First-principles data

Within r2SCAN meta-GGA, nickel orthotellurate in R3, #146 is found to have a calculated direct gap E_g^dir of 1.70 eV. In the lab, it shows an optical gap of 2.6 eV (roughly, the onset of strong interband transitions, at 4.2 and 300 K, from optical transmittance, on a single crystal).